Calculated properties

Sr2CaMoO6 (Fm-3m, no. 225) | r²SCAN (remark: doubtful) | hole effective mass (harmonic mean over directions) 1.590 mₑ
LaFeAl2O6 (P4/mmm, no. 123) | r²SCAN | largest atomic spin magnetic moment 3.944 Bohr magnetons
ordered In0.5Sc0.5N (P3m1, no. 156), -2% uniaxial strain parallel to [1-100] | GGA-PBEsol | volume 14.7 Å³/atom
KAl2Ga (F-43m) | r²SCAN | calculated band gap 0.00 eV
ferroelectric LiTaO3, +0.5% uniaxial strain parallel to [11-20] | GGA-PBEsol | calculated band gap 3.68 eV; vs observed: unstrained LiTaO3 (R3c): band gap = 4.5 eV (UV absorption edge)
PbSnSe2 (R-3m) | GGA-PBEsol (remark: doubtful: it includes the strain energy of another functional's geometry) | formation energy from the elements -0.49 eV per atom
WMo2S6, sheet, under an in-plane biaxial strain of +2.4% | GGA-PBE | average electron effective mass 0.36 mₑ
rock-salt SnSe, biaxially strained by -0.8% in the (001) plane | SevenNet-l3i5 (machine-learned potential) | volume 27.5 Å³/atom; vs observed: unstrained SnSe (Fm-3m): volume = 27.27 Å³/atom (diffraction)
Pb2ZrRuO6 (P4/mmm, no. 123) | r²SCAN | N(E) within ~0.2 eV of EF 0.233 states/eV per atom | spin polarisation of the electronic states near the Fermi level -87.39 % | largest atomic spin magnetic moment 1.550 Bohr magnetons
BaSr2Ni6O12 (P-6) | PBE+U | net spin moment 0.29 μ_B/atom
CaInNH2 (P-6m2, no. 187), 3 GPa | r²SCAN | calculated minimum direct energy gap 0.847 eV
Mg3H4O5 (P-3m1, no. 164) | r2SCAN+rVV10 | hole effective mass (harmonic mean over directions) 1.269 mₑ
Na2MgC2O6 (R-3), at 2.5 GPa | r²SCAN | average electron effective mass 1.23 mₑ
MnFe6Pt2Ni (P4mm, no. 99) | PET-OMat-S (machine-learned potential) | volume 12.3 Å³/atom
TiSiO4 (F-43m) | LDA (remark: without LO-TO splitting) | ω_max(Γ) 1087 cm-1
ScN (Fm-3m), on the lattice of InN | GGA-PBE | arithmetic mean of the Voigt and Reuss shear moduli 103.9 GPa | Hill-averaged Young's modulus 239.5 GPa | elastic constant C11 196.9 GPa | elastic constant C12 74.04 GPa | elastic constant C44 147.7 GPa
ordered Si0.5Ge0.5 (R-3m, no. 166) | GFN1-xTB (tight binding) | volume 23.0 Å³/atom
LaTaTe (P4/nmm) | MACE-MPA-0 (machine-learned potential) | volume 29.6 Å³/atom
high-temperature clinoenstatite (MgSiO3), biaxially strained by +1.5% in the (001) plane | PW91 | strain energy per atom 2.193 meV atom⁻¹ | ⟨σ∥⟩ (tension positive) 2.588 GPa
ordered WSe0.5Te1.5 (P-6m2, no. 187) | rev-vdW-DF2 | average electron effective mass 0.58 mₑ
GeSiCSn (Pmm2, no. 25), 12 GPa | LDA | calculated band gap 0.00 eV
CsCl-type LuHg (Pm-3m) | GGA-PBEsol | N(E) within ~0.2 eV of EF 0.717 states/eV per atom | average vF 4.982 10⁵ m/s | intraband plasma frequency ωp (isotropic average) 5.123 eV | direction-averaged resistivity scaling figure of merit (ρ0λ) 11.97 10⁻¹⁶ Ω m²
LaAlTa2S8 (C2) | r²SCAN | average distance from the S site to its first coordination shell 2.390 Å
PdReTe4 (P-3m1, no. 164) | SevenNet-0 (machine-learned potential) (remark: doubtful: it includes the strain energy of another functional's geometry) | formation energy from the elements -0.15 eV per atom